DFT results

Q: What does PET-OMat-S (machine-learned potential) give for CoNiAl₂ [Pmc2₁]?
A: The E_f is -0.46 eV/atom.

Task: estimate the PBE result for a (010) slab of ZrTiSi₂ [Pmn2₁] (20.3 Å film).
Answer: WF 2.62 eV

Task: estimate the rev-vdW-DF2 result for SiC₂ [P3̄m1] (remark: doubtful: it includes the strain energy of another functional's geometry).
Answer: E_f 0.36 eV/atom

Q: What does LDA give for a nanosheet of BN [P6̄m2] (2 layers) (remark: doubtful)?
A: The valence band maximum below the vacuum level is 6.14 eV.

Task: estimate the PBE result for a (112̄0) slab of TaSi₂C₂Sn [P3m1] (9.3 Å film).
Answer: electronic density of states near the Fermi level (within about 0.2 eV) 0.312 states/eV per atom

Q: What does PET-OMAD-S (machine-learned potential) give for B₄PN₃ [P4̄3m]?
A: The E_f is -0.65 eV/atom.

Task: estimate the PBEsol result for Y substituting for Zr in ZrTiMoSi6 [P2] (1 in 4).
Answer: substitutional energy 1.65 eV

Task: estimate the PBEsol result for a (010) slab of MoP₄ [C2/c] (11.1 Å film).
Answer: electronic density of states near the Fermi level (within about 0.2 eV) 0.505 states/eV per atom

Task: estimate the r2SCAN+D3(BJ) result for a (101̄0) slab of wurtzite MgSe (18.3 Å film).
Answer: valence band maximum below the vacuum level 6.51 eV

Q: What does r2SCAN+rVV10 give for the (010) surface of TiNiGe2 [Pmn21] (11.5 Å film)?
A: The electronic density of states near the Fermi level (within about 0.2 eV) is 0.510 states/eV per atom.

Task: estimate the PET-OMAD-S+D3(BJ) (machine-learned potential) result for a (010) slab of sinoite (Si₂N₂O) (8.3 Å film).
Answer: γ_surf 2.40 J m⁻²

Q: What does r2SCAN give for the neutral Xeᵢ defect in Ag₃AsO₄ [P4̄3n] (32-atom cell)?
A: The maximum host-atom displacement is 0.998 Å.

Measurements on Si (Fd-3m) find a band gap of 1.17 eV (diamond cubic, 0 K, literature experimental gap versus temperature).
Task: estimate the AM05 result for Si-I.
Answer: theoretical widest band gap in the vicinity of the Fermi level 0.539 eV and theoretical ε(lowest unoccupied) − ε(highest occupied) 0.539 eV

Q: What does r2SCAN give for a neutral Sn-on-Ti antisite in TiSnS3Se [P3m1] (24-atom cell, from the pure elements) (remark: doubtful: it includes the strain energy of another functional's geometry)?
A: The defect formation enthalpy ΔH_f is 3.44 eV.

Task: estimate the PBEsol result for Be3ZnO4 [Amm2].
Answer: E_f -2.38 eV/atom

Measurements on PbSe (Fm-3m) find a volume of 28.45 Å³/atom (120 K, diffraction).
Task: estimate the PBEsol result for rock-salt PbSe [Fm-3m].
Answer: mean atomic volume 28.4 A^3/atom

Task: estimate the PBE result for MgCdZnTe₃ [P6₃mc] (remark: doubtful: it includes the strain energy of another functional's geometry).
Answer: E_f -0.57 eV/atom

Q: What does WC give for a (110) slab of zinc-blende HgS (8.4 Å film) (remark: doubtful: it includes the strain energy of another functional's geometry)?
A: The γ_surf is 0.34 J m⁻².

Task: estimate the LDA (VWN) result for skippenite (Bi2Se2Te) [R-3m].
Answer: hole effective mass (harmonic mean over directions) 0.135 m_0

Task: estimate the optB88-vdW result for vanadium replacing Ti in ZrTiN₂ [R3̄m] (25% V) (remark: doubtful).
Answer: total magnetization of the cell 1.082 Bohr magnetons

Measurements on RuB2 (Pmmn) find a volume of 8.97 Å³/atom (diffraction).
Task: estimate the PBEsol result for orthorhombic RuB₂.
Answer: mean atomic volume 8.8 A^3/atom

Task: estimate the PBE+D3(BJ) result for a (112̄0) slab of MgCdZn₂S₄ [P3m1] (9.8 Å film).
Answer: theoretical minimum direct energy gap 2.354 eV

Task: estimate the LDA result for the (100) surface of HInO2 [Pmn21] (8.1 Å film).
Answer: valence band maximum below the vacuum level 6.50 eV

Q: What does PBE give for MoH [P4₂/mmc]?
A: The electronic density of states near the Fermi level (within about 0.4 eV) is 0.564 states/eV per atom.